Calculated properties

According to r²SCAN+rVV10, TaSb (P63/mmc) has a V/N of 20.7 A^3/atom.
At the r2SCAN meta-GGA level, Br2 Ge1 (Pnma, No. 62) shows an εs of 22.1.
According to r²SCAN+rVV10, B1 Se2 Ta2 (R3̄m, No. 166) has a solar absorptivity of a planar surface of 59 %, a plasmonic figure of merit −ε′/ε″ at 633 nm of 0.00 and a reflectance R at λ = 633 nm of 29 %.
At the isotropic Eliashberg theory in PBEsol level, Ag1 Li2 Si1 (F4̄3m, No. 216) shows a Tc (isotropic Migdal–Eliashberg) of 0.0 K.
At the r²SCAN, of the electrons alone, at long wavelengths level, Ba1 N2 Si1 (Cccm, No. 66) shows a n of 2.191 and a linear birefringence of 0.078.
At the r2SCAN meta-GGA level, N2 Se1 Th2 (P3̄m1, No. 164) shows an E_f of -2.20 eV/atom.
At the r2SCAN meta-GGA level, ferroelectric LiTaO3 (R3c) shows a V/N of 10.5 A^3/atom. Experiment gives it a volume of 10.56 Å³/atom (diffraction).
At the r²SCAN+U level, WO3 (Ima2) shows a net magnetization of 0.00 μ_B/atom.
At the DFT (PBE) level, Zr4ReGa3 (I4/mcm) shows a net magnetization of 0.00 μ_B/atom.
According to evGW0, zircon-type ScPO₄ (I4₁/amd, No. 141) has a calculated E_gap of 8.55 eV. Experimentally, it has an optical gap of 7.5 eV (powder, exciton peak in VUV luminescence excitation spectrum).
At the PBEsol, from the optical spectrum level, Ba1 Pd1 Sb3 (Pm3̄m, No. 221) (wavelength: 532, thickness: 10) shows a Drude plasma frequency of 5.08 eV.
At the r2SCAN meta-GGA level, Ba2 Na2 O2 S4 U1 (P1̄, No. 2) shows a maximum zone-center phonon frequency without the nonanalytic correction of 680 cm⁻¹, a Raman shift of the most intense peak of 300 cm⁻¹, a Raman efficiency of the most intense line above 50 cm⁻¹ of 874.5 10⁻⁹ per cm and steradian, a total Raman scattering efficiency above 50 cm⁻¹ (excluding LO modes) of 2979.2 10⁻⁹ per cm and steradian and a Raman peak area ratio A_strongest/A_total for non-LO modes above 50 cm⁻¹ of 29 %.
According to r2SCAN meta-GGA, In1 Na1 Pd2 (Fm3̄m, No. 225) has a V/N of 17.1 A^3/atom.
According to HSE06 hybrid DFT, BaCa6O7 (Immm) has an E_f of -2.87 eV/atom.
At the r²SCAN+rVV10 level, Na1 Pt1 Si1 (Pnma, No. 62) shows a hyperbolic bandwidth of 0.00 eV, a CIE 1976 a,b chroma of 5, a perceptual lightness L* of 81, a CIELAB a* of -3, a colour coordinate b* of 4 and a minimum plasma frequency over polarization directions of 3.91 eV.
At the r²SCAN+D4 level, Bi1 Br2 Li3 Se2 (P3m1, No. 156) shows a calculated density of 4.46 g/cc and an E_compound − E_competing phases of 11 meV atom⁻¹.
At the r2SCAN meta-GGA level, Cu1 Lu1 S2 (Pnma, No. 62) shows an electron DOS mass of 1.62 m_0, a minimum directional electron effective mass of 0.30 m_0, a m*e along the heaviest axis of 2.21 m_0, a splitting between the lowest and next conduction bands at the conduction band minimum of 0.25 eV, a hole DOS mass of 1.11 m_0 and a minimum eigenvalue of the hole effective-mass tensor of 0.82 m_0.
According to r2SCAN meta-GGA, B2 Be5 Ni1 (I4/mcm, No. 140) has a solar absorptivity of a planar surface of 34 %, a plasmonic figure of merit −ε′/ε″ at 633 nm of 0.43, a reflectance R at λ = 633 nm of 60 %, a daylight transmittance at a film thickness of 10 nm of 30 %, a polarization-dependent reflectance difference (633 nm) of 3 points and a ratio of the two largest principal plasma energies (smaller/larger) of 1.
At the r²SCAN+rVV10, averaged at 300 K level, MnS (P63/mmc) shows an average hole effective mass of 0.57 m_0.
According to isotropic Eliashberg theory in PBEsol, Cd1 Ir4 Y1 (F4̄3m, No. 216) has a Tc (isotropic Migdal–Eliashberg) of 13.7 K.
At the phonons alone in r²SCAN, at 300 K level, In1 Lu1 Rh2 (Fm3̄m, No. 225) shows an electron MFP at room temperature of 34.3 nm.
At the r2SCAN meta-GGA level, Al2 La1 Rh3 (P6/mmm, No. 191) shows a calculated E_gap of 0.00 eV.
At the r²SCAN+D4 level, 2H-MoTe₂ shows a me* of 0.58 m_0.
According to r2SCAN meta-GGA, BaSbO3 (Fm-3m) has a calculated density of 6.68 g/cc, an E_compound − E_competing phases of 70 meV atom⁻¹ and a cohesive energy per atom of 4.82 eV/atom.
At the r²SCAN+rVV10 level, Ag1 Cs1 Se3 Zr1 (Cmcm, No. 63) shows an E_f of -1.26 eV/atom.
According to a calculation of the electrons' pair interaction (RPA screening on LDA's bands), BaSrGa2 (Amm2) has a Coulomb parameter μ of 0.55.
According to r2SCAN meta-GGA, Li4 Rh1 Ru1 Si3 (P3m1, No. 156) has a calculated E_gap of 0.00 eV.
According to r²SCAN+rVV10, Ba2 O6 Si1 Ti1 (Cm, No. 8) has a net magnetization of 0.00 μ_B/atom.
At the r2SCAN meta-GGA level, Li4SiO4 (P42/m) shows a calculated density of 2.26 g/cc, an E_compound − E_competing phases of 18 meV atom⁻¹ and a cohesive energy per atom of 5.01 eV/atom. In experiments on Li4SiO4 (orthorhombic), the density is 2.39 g/cm³ (299 K).
According to r2SCAN meta-GGA, Ge1 Pb1 S4 Sn2 (Cm, No. 8) has an E_f of -0.45 eV/atom.
According to PBEsol, for the best-conducting or the mean polarisation, Lu1 Mg1 Pd2 (Fm3̄m, No. 225) (wavelength: 633, thickness: 10) has an energy of the first plasmon for the polarisation of highest conductivity or averaged over polarisations of 11.43 eV.
According to HSE06 hybrid DFT, As1 Be1 K1 (Pnma, No. 62) has a calculated E_gap of 2.25 eV.